Calculated properties

TiLi3B4H (P-6m2)
functional: r²SCAN
volume: 10.4 Å3/atom

Zn2SeS3 (P2_1)
functional: r²SCAN
remark: without LO-TO splitting
highest-frequency Γ mode without LO–TO splitting: 490 cm⁻¹

CdSb2O6 (P-31m)
functional: HSE
calculated Eg: 3.53 eV
expt.: optical gap 3.48 eV (at an unstated temperature, from a diffuse-reflectance Tauc plot, on a powder)

Cu3ZrSi2 (P4/nmm)
functional: r²SCAN
total magnetic moment per atom: 0.00 μ_B/atom

WZr2O6F2 (Cmm2)
functional: r2SCAN+rVV10
heat of formation: -3.29 eV/atom

LaRu2Ge2 (I4/mmm)
functional: r²SCAN
mass per unit volume: 8.58 g/cm³
energy above the convex hull of competing phases: -129 meV per atom
cohesive energy Ec: 5.59 eV/atom
total density of states (TDOS) at EF: 0.38 per eV per atom

Lu4C3 (I-43d)
functional: HSE
calculated Eg: 1.27 eV

PbS (Immm)
functional: G₀W₀@r2SCAN (with r2SCAN's spin-orbit coupling added)
calculated Eg^dir (G0W0+SOC): 1.14 eV
calculated minimum direct gap minus fundamental gap from G0W0 with spin-orbit coupling: 0.00 eV

ZnCdBi2O6 (R3)
functional: vdW-DF3-opt2
total magnetic moment per atom: 0.00 μ_B/atom

Sr4As2O (I4/mmm)
functional: GGA-PBEsol
optical dielectric constant: 8.07
frequency of the softest optical mode at the Brillouin-zone center: 23 cm⁻¹
highest Γ-point phonon frequency including LO–TO splitting: 387 cm⁻¹
mean infrared-active phonon frequency: 26 cm⁻¹

WCd2S4Br2 (Cm)
functional: r2SCAN+rVV10 with independent particles and HSE06's gap, at 589 nm
birefringence Δn at 589 nm for a photon energy below the direct gap: 0.081
index of refraction at λ = 589 nm (if hν is below the direct bandgap): 3.00

BiOAt (P4/nmm)
functional: r2SCAN+rVV10
mass per unit volume: 9.36 g/cm³
energy above the convex hull of competing phases: -25 meV per atom